Calculated properties

Compound	Space group	System	measured	Method	Remark	Result
triclinic Rb5Co2O4	P-1	Ni_{Co} center (3-fold site), 1 in 8	-	r2SCAN0	doubtful	computed largest energy gap near the Fermi level 3.311 eV
orthorhombic Nb2FePtSn2	Fdd2	Tl_{Sn} center, 1 in 8	-	optB88-vdW	doubtful: the moment doesn't fit the electron count, so bands are partly filled on this k-mesh	net spin magnetic moment per cell 0.773 μ_B; maximum local spin moment 0.458 μ_B
monoclinic Y3Zn9Al2	C2/m	Ge_{Al} center, 1 in 4	-	r2SCAN	-	N(E) within ~0.4 eV of E_F 0.406 states/eV per atom
WMo2Ru5	Fmm2	neutral W vacancy, 32-atom cell, from the pure elements	-	SevenNet-0 (machine-learned potential)	-	ΔE_f 2.86 eV
B20 FeGe	-	-	saturation moment per atom = 0.5 μB (cubic B20)	HSE06	-	magnetic moment per atom 1.15 μB per atom
triclinic In2Ga2P3Sb	P1	neutral In_{P} center (next to 1 Ga and 3 In), 32-atom cell	-	r2SCAN	-	computed largest energy gap near the Fermi level 0.249 eV; computed occupied-unoccupied gap 0.000 eV
rhombohedral BaCu4P2(10-11) slab	R-3m	3.4 Å film	-	SG4	doubtful: it includes the strain energy of another functional's geometry	E_surf 1.22 J m⁻²
6R-TaS2	-	Bi_{S} center (site 4 of 4), 1 in 16	-	HSE06+D3(BJ)	-	substitution energy 2.14 eV
rhombohedral SrGeF6	R-3m	-	-	PBEsol	-	hole conductivity effective mass (directional harmonic mean) 2.802 m₀; arithmetic mean of the Voigt and Reuss shear moduli 22.22 GPa; E_Hill 59.64 GPa; elastic tensor component C11 82.34 GPa; elastic tensor component C12 55.84 GPa
orthorhombic ordered Mg0.25Cd0.75Te	Pmm2	Hg_{Cd} center (site 1 of 2), 1 in 12	-	PBEsol	-	substitution energy 0.51 eV
ScZrIrAg	F-43m	neutral Ag-on-Zr antisite, 32-atom cell, from the pure elements	-	MACE-MPA-0 (machine-learned potential)	-	ΔE_f 0.64 eV
In6GaBi2	-	film with its surfaces parallel to the (001) planes, about 8 Å thick (on the ordered crystal's own axes)	-	BLYP	-	N(E) within ~0.2 eV of E_F 0.473 states/eV per atom
tetragonal RaAgSF	P4/nmm	Zn_{Ag} center, 1 in 8	-	HSE06	-	computed largest energy gap near the Fermi level 2.218 eV; computed occupied-unoccupied gap 0.000 eV
tetragonal YPdAl5	P4/mmm	neutral V_{Al} center (12-fold site), 28-atom cell, from the pure elements	-	r2SCAN	-	ΔE_f 1.58 eV
SnGeTe2	C2	neutral Ge-on-Sn antisite (site 3 of 3), 36-atom cell	-	vdW-DF-C09	-	computed largest energy gap near the Fermi level 0.301 eV; computed occupied-unoccupied gap 0.301 eV
rhombohedral Pt3Ag4	R3	Au_{Ag} center (site 1 of 2), 1 in 16	-	WC	doubtful: it includes the strain energy of another functional's geometry	substitution energy -0.05 eV